VNi2Ga in I4/mmm, (100) surface, 3.9 Å film by DFT (r2SCAN) (remark: doubtful: it includes the strain energy of another functional's geometry) -> surface energy 1.99 J/m²
WCr$_4$ in No. 87, H$_{i}^{0}$ center, 25-atom cell by DFT (r2SCAN) -> density of states within about 0.4 eV of the Fermi level 0.666 states/eV per atom
Ta$_3$WIr$_4$ in No. 47, Pt$_{Ir}$ center (next to 4 Ir, 6 Ta and 2 W), 1 in 16 by hybrid DFT (HSE06) -> density of states within about 0.4 eV of the Fermi level 0.462 states/eV per atom
tetragonal Y2RuF2 in I4/mmm by DFT-PBEsol -> lowest optical phonon at the zone centre (negative if imaginary) 90.16 cm⁻¹
NbPdCu$_4$ in No. 216, Mo$_{Nb}$ center, 1 in 4 by MACE-MPA-0 (machine-learned potential) -> substitution energy 1.34 eV
Ta$_6$W$_5$Ru in No. 71, (001)-oriented surface, 13.6 Å film by N12 (remark: doubtful: it includes the strain energy of another functional's geometry) -> surface energy 3.36 J/m²
CaSn$_2$Br$_6$ in No. 12, nanosheet, 1 layer by hybrid DFT (HSE06) -> calculated band gap 3.45 eV
Mg$_4$In$_3$Ga in No. 123, (110)-oriented surface, 9.1 Å film by DFT (LDA) -> work function 4.15 eV
C15 HfCo2 in Fd-3m, Fe substituting for Co, 1 in 16 by DFT (r2SCAN) -> lattice constant a 6.889 Å, mean distance from the doped site to its 6 nearest neighbours 2.422 Å, change in volume per atom 0.468 %
Sr$_2$Ag$_2$In in No. 15, (010)-oriented surface, 9.1 Å film by mBEEF -> density of states within about 0.2 eV of the Fermi level 0.612 states/eV per atom
L12 Co$_3$Pd, (111)-oriented surface, 6.2 Å film by EAM (force field) -> surface energy 1.78 J/m²
HgSnAs$_2$ in No. 122 by hybrid DFT (HSE06) -> calculated gap between filled and empty levels 0.021 eV
LaNiIn in P-62m, (10-10) surface, 19.2 Å film by GAM (remark: doubtful: it includes the strain energy of another functional's geometry) -> surface energy 1.09 J/m²
Pd2OCl2 in I41/amd by PBE0 -> calculated widest gap near the Fermi level 3.260 eV, calculated gap between filled and empty levels 3.260 eV
beta-TeO$_3$, Ir$_{Te}$ center, 1 in 8 by evGW0@r²SCAN -> calculated widest gap near the Fermi level 2.047 eV, calculated gap between filled and empty levels 2.047 eV [experimental value: undoped TeO3 (R-3c): optical gap = 3.1 eV (at an unstated temperature, by diffuse reflectance)]
CaPtSi in P213 by DFT-PBEsol -> volume 20.9 Å³ per atom
Pb6SnS7 in R-3 by DFT-PBEsol -> elastic constant C33 85.96 GPa, elastic constant C44 51.11 GPa, Poisson's ratio (Hill average) 0.269
NaP4N7 in C2/c, Sn substituting for P (site 1 of 2), 1 in 16 by DSH (remark: doubtful) -> calculated widest gap near the Fermi level 3.600 eV
PtPd$_2$Ag$_3$ in No. 164, Cu$_{Pd}$ center (next to 6 Ag and 6 Pd), 25% Cu by r²SCAN+SOC (remark: doubtful) -> density of states within about 0.4 eV of the Fermi level 0.468 states/eV per atom
NiHfAs$_2$ in No. 129, (100)-oriented surface, 9.5 Å film by hybrid DFT (HSE06) -> work function 4.49 eV
FeCoSn$_4$ in No. 97, (100)-oriented surface, 6.3 Å film by DFT-PBEsol -> net moment 0.29 μB per atom
Sc4C2SSe in P-6m2 by OFR2 (remark: doubtful: it includes the strain energy of another functional's geometry) -> energy of formation -1.44 eV per atom
CaPtIn5 in P4/mmm, Zn substituting for Pt, 1 in 4 by DFT (r2SCAN) -> lattice constant a 4.721 Å, lattice constant c 7.540 Å, mean distance from the doped site to its 8 nearest neighbours 2.831 Å, change in volume per atom 1.100 %
MnFe$_7$ in No. 65, (100)-oriented surface, 6.9 Å film by DFT (r2SCAN) -> net moment 2.98 μB per atom
TaPd in No. 123, v$_{Ta}^{0}$ center, 32-atom cell, Ta-rich by DFT-PBEsol -> defect formation energy 2.26 eV
BaCa3Pd in P63/mmc, (10-10) surface, 21.1 Å film by PET-MAD-S 1.6 (machine-learned potential) -> surface energy 0.37 J/m²
SnSi$_3$ in No. 1 by SCAN0 -> onset of strong absorption (10 per μm) 2.541 eV, reflectance at 589 nm 43.77 %, refractive index at 589 nm 4.910, extinction coefficient at 589 nm 0.008, refractive index at 193 nm 1.222, extinction coefficient at 193 nm 3.205
Ca$_3$Ru$_4$Ga$_4$ in No. 217, v$_{Ca}^{0}$ center, 33-atom cell by DFT (r2SCAN) -> density of states within about 0.4 eV of the Fermi level 0.682 states/eV per atom
TaNi4Al5 in P4/mmm, (110) surface, 8.0 Å film by hybrid DFT (HSE06) (remark: doubtful: it includes the strain energy of another functional's geometry) -> surface energy 1.91 J/m²
TiTaV$_2$O$_6$ in No. 146, Ti$_{V}^{0}$ center (site 2 of 2), 40-atom cell by DFT-PBEsol -> density of states within about 0.4 eV of the Fermi level 0.454 states/eV per atom, spin polarisation near the Fermi level 21.45 %, net spin moment of the cell 12.92 μB, largest spin moment on one atom 1.446 μB
CdZn3S3Se in Amm2, Te substituting for S (next to 4 Zn), 1 in 12 by r²SCAN+D3(BJ)-ATM+SOC -> calculated widest gap near the Fermi level 1.651 eV, calculated gap between filled and empty levels 1.651 eV
HfSc$_2$Pt$_2$Ag$_3$ in No. 38 by MACE-MPA-0 (machine-learned potential) -> volume 19.4 Å³ per atom